First-principles data

Calculations on trigonal scandium lutetium oxide ScLuO3 [P3m1, #156] with SevenNet-l3i5+D3(BJ) (machine-learned potential) (remark: doubtful: the cell is unstable against strain in DFT) yield an incompressibility of 165 GPa.
Calculations on monoclinic Ge3Sn [P21/m, #11] (+1.6% biaxial strain in the (001) plane) with DFT-LDA yield a calculated bandgap of 0.00 eV.
Calculations on rhombohedral BiAsSTe2 [R3m, #160] with DFT-LDA (remark: doubtful: the gap is so narrow that the bands may be crossed or inverted) yield a calculated bandgap of 0.13 eV.
Calculations on orthorhombic tantalum niobium nitride TaNbN2 [Imm2, #44] (+2.4% biaxial strain in the (001) plane) with DFT (PBEsol) yield a N(E) within ~0.2 eV of EF of 0.055 states/eV per atom, a total energy per atom referenced to zero strain of 28.03 meV per atom and a half-trace of the in-plane stress tensor (compression negative) of 17.29 GPa.
With r2SCAN meta-GGA, we obtain for rhombohedral AlGaCO [R3m, #160] (at 20 GPa) a volume of 10.6 Å³ per atom.
With PET-OMat-S+D3(BJ) (machine-learned potential), we obtain for monoclinic hafnium platinum sulfide HfPtS4 [P2/m, #10] (+2.4% biaxial strain in the (100) plane) a total energy per atom referenced to zero strain of 9.832 meV per atom and a half-trace of the in-plane stress tensor (compression negative) of 3.164 GPa.
Calculations on wurtzite CdS [P63mc, #186] with DFT (PBEsol) yield an incompressibility of 60 GPa. As measured, it has a bulk modulus of 62.7 GPa (wurtzite).
With PET-MAD-S 1.6 (machine-learned potential), we obtain for tetragonal silver aluminum indium telluride Ag2AlInTe4 [I-4, #82] (-0.8% biaxial strain in the (001) plane) a total energy per atom referenced to zero strain of 0.498 meV per atom and a half-trace of the in-plane stress tensor (compression negative) of -0.309 GPa.
With DFT (PBE), we obtain for cubic lithium bismuth oxide Li5BiO [F-43m, #216] (remark: doubtful: the gap is so narrow that the bands may be crossed or inverted) a calculated lowest direct band-gap energy E_dir of 0.063 eV.
Calculations on a sheet of MoS2 (+1.5% uniaxial strain in its plane, at right angles to a shortest lattice vector) with SevenNet-l3i5 (machine-learned potential) yield a softest optical mode frequency at q = 0 (negative if unstable) of 244.2 1/cm.
Calculations on CSn2SiO8 [P3m1] with r2SCAN meta-GGA yield a calculated lowest direct band-gap energy E_dir of 1.890 eV.
Calculations on trigonal GeSi4C4Sn [P3m1, #156] (at 2 GPa) with r2SCAN+rVV10 yield a volume of 12.9 Å³ per atom.
With PET-OMAD-S+D3(BJ) (machine-learned potential), we obtain for tetragonal niobium phosphide NbP [I41md, #109] (at 2 GPa) (remark: without LO-TO splitting) a top zone-centre optical mode of 410 1/cm. Measurements on NbP (non-centrosymmetric body-centred tetragonal (NbAs type), I41md) at ambient pressure find a highest zone-centre phonon of 389.2 cm⁻¹ (single crystal, 300 K, polarized micro-Raman).
With r2SCAN meta-GGA, we obtain for hexagonal WSi2 (-3% biaxial strain in the (0001) plane) a total energy per atom referenced to zero strain of 38.53 meV per atom and a half-trace of the in-plane stress tensor (compression negative) of -16.52 GPa.
With DFT (PBEsol), we obtain for a sheet of GeBiSbTe4 a CBM depth below vacuum of 4.31 eV.
With rev-vdW-DF2, we obtain for monoclinic tantalum platinum selenide TaPtSe4 [P2/m, #10] a unit-cell edge length a of 5.904 Å, a unit-cell parameter b of 3.650 Å, a lattice parameter c of 6.286 Å, a ρ of 8.482 g/cm3, an average nearest-neighbour interatomic distance of 2.567 Å and an angle β between the conventional lattice vectors a and c of 90.38 °.